Simulation summary

1. Na2UTe2O10 [C2/m], holes: HSE06 + spin-orbit coupling (remark: The holes are so heavy that they may hop rather than move in bands, which the calculation assumes) highest power factor over relaxation time (300 K) 11 ×10¹⁰ W/(m K² s), highest power factor over relaxation time (600 K) 12 ×10¹⁰ W/(m K² s), highest power factor over relaxation time (900 K) 12 ×10¹⁰ W/(m K² s)
2. intermetallic Hf2ZrNi4Bi4 [I-42m]: r2SCAN meta-GGA highest phonon frequency 240 cm-1, highest longitudinal phonon frequency at gamma 240 cm-1, mean phonon frequency 146 cm-1, Debye temperature of the mean phonon frequency 280 K, widest phonon gap 0 cm-1, zero point energy 27.2 meV/atom
3. SrHfSi3O9 [P-6c2], holes: HSE06 + spin-orbit coupling highest power factor over relaxation time (300 K) 13 ×10¹⁰ W/(m K² s), highest power factor over relaxation time (600 K) 24 ×10¹⁰ W/(m K² s), highest power factor over relaxation time (900 K) 28 ×10¹⁰ W/(m K² s)
4. yttrium manganese aluminum sulfide (Y3MnAlS7) [P63]: r2SCAN meta-GGA volume 20.8 Å³ per atom
5. silver zirconium fluoride (AgZrF6) [P-1]: r2SCAN and HSE06 static dielectric constant 8.8
6. RbSm(CO3)2 [C2/c]: r2SCAN meta-GGA highest phonon frequency 1628 cm-1, highest longitudinal phonon frequency at gamma 1625 cm-1, mean phonon frequency 518 cm-1, Debye temperature of the mean phonon frequency 993 K, widest phonon gap 307 cm-1, zero point energy 96.3 meV/atom
7. silver tantalum tungsten oxide (AgTaWO6) [R3], at 600 kelvin: r2SCAN meta-GGA median free path (heat carriers) 2.2 nm, median speed (heat carriers) 2.7 km/s, median lifetime (heat carriers) 0.88 ps
8. ordered Mg0.5Zn0.5O [Pmc21]: r2SCAN meta-GGA mean linear thermal expansion at 300 K 4.7 ppm/K, mean linear thermal expansion from 300 to 1000 K 6.5 ppm/K, fully quasi harmonic thermal expansion at 300 K 4.7 ppm/K, mean Gruneisen parameter at 300 K 0.69, thermal pressure at 300 K 1.9 MPa/K, zero point swelling 0.82 % of volume
9. scandium sulfide (Sc6S5) [C2/m]: r2SCAN meta-GGA superconducting temperature at other mu star (0.10) 0.46 K, superconducting temperature at other mu star (0.16) 0.00 K
10. cerium manganese nitride (Ce2MnN3) [Immm]: r2SCAN meta-GGA rms displacement at 298 K (Ce, a) 0.058 Å, rms displacement at 298 K (Ce, b) 0.061 Å, rms displacement at 298 K (Ce, c) 0.055 Å, rms displacement at 298 K (Mn, a) 0.068 Å, rms displacement at 298 K (Mn, b) 0.049 Å, rms displacement at 298 K (Mn, c) 0.057 Å
11. Mg2InCr3S8 [R-3m], at 300 K: r2SCAN meta-GGA median free path (heat carriers) 130 nm, median speed (heat carriers) 3.0 km/s, median lifetime (heat carriers) 43 ps
12. 6H-SiC [P63mc]: HSE06 hybrid DFT electronic permittivity 6.45, refractive index 2.54, birefringence 0.032, reflectance below the gap 0.189, electronic polarisability 3.18 Å³ per formula unit; vs observed: electronic permittivity = 6.52 (6H), refractive index = 2.6 (6H, visible range), size of the birefringence = 0.043 (6-layer polytype, at 589 nm, Thibault's sodium-light value)
13. Ba2Ta2O7 [Imma], holes: r2SCAN + spin-orbit coupling Seebeck coefficient at 600 K (doping 1e+18 per cm³) 745 μV/K, Seebeck coefficient at 600 K (doping 1e+19 per cm³) 547 μV/K, Seebeck coefficient at 600 K (doping 1e+20 per cm³) 349 μV/K, Seebeck coefficient at 600 K (doping 1e+21 per cm³) 156 μV/K
14. SrAg2SeS [I4cm]: r2SCAN+rVV10 (remark: has imaginary modes) most imaginary phonon frequency -42 cm-1, highest phonon frequency 241 cm-1, highest longitudinal phonon frequency at gamma 241 cm-1
15. Ta2Sb2S7 [Imm2], at 300 kelvin: r2SCAN+rVV10 median speed (heat carriers along the best direction) 2.0 km/s, median lifetime (heat carriers along the best direction) 20 ps
16. strontium aluminum germanide (SrAl2Ge2) [P-3m1], Sr(3d) photoemission peak, reference: strontium, in space group 225: r2SCAN meta-GGA binding energy from the Fermi level 133.52 eV, binding energy shift -0.68 eV, initial state part of the shift -1.12 eV, screening part of the shift 0.44 eV
17. GaAsO4 [C2221]: r2SCAN meta-GGA (remark: signs depend on the cell's orientation) piezoelectric stress coefficient (e14) -0.22 C/m², piezoelectric stress coefficient (e25) -0.20 C/m², piezoelectric stress coefficient (e36) -0.03 C/m²
18. aluminum vanadium molybdenum oxide (AlVMoO6) [P42nm], at 300 kelvin: r2SCAN+U lattice thermal conductivity within one 100 nm grain (a) 5.2 W/(m K), lattice thermal conductivity within one 100 nm grain (b) 5.2 W/(m K), lattice thermal conductivity within one 100 nm grain (c) 4.7 W/(m K)
19. hafnium copper silicide (HfCuSi2) [P4/nmm]: r2SCAN meta-GGA phonon-limited resistivity at 300 K 20.0 μΩ cm
20. ordered Sr0.5Ca0.5Te0.5Se0.5 [R3m]: r2SCAN meta-GGA refractive indices for light polarised (across c) 2.317, refractive indices for light polarised (along c) 2.306
21. C40 NbSi2 [P6222]: r2SCAN meta-GGA vibrational free energy (50 K) 51 meV/atom, vibrational free energy (100 K) 50 meV/atom, vibrational free energy (200 K) 41 meV/atom, vibrational free energy (298 K) 23 meV/atom, vibrational free energy (600 K) -70 meV/atom, vibrational free energy (1000 K) -253 meV/atom
22. Cd4BeSe5 [I-4], holes: HSE06 + spin-orbit coupling Seebeck coefficient at 300 K (doping 1e+18 per cm³) 510 μV/K, Seebeck coefficient at 300 K (doping 1e+19 per cm³) 315 μV/K, Seebeck coefficient at 300 K (doping 1e+20 per cm³) 140 μV/K, Seebeck coefficient at 300 K (doping 1e+21 per cm³) 46 μV/K
23. NdPt5 [P6/mmm]: r2SCAN meta-GGA (remark: without LO-TO splitting) highest zone-center phonon 228 cm⁻¹
24. orthorhombic SiS2: r2SCAN+rVV10 rms displacement along one axis at 0 K (Si) 0.056 Å, rms displacement along one axis at 0 K (S) 0.063 Å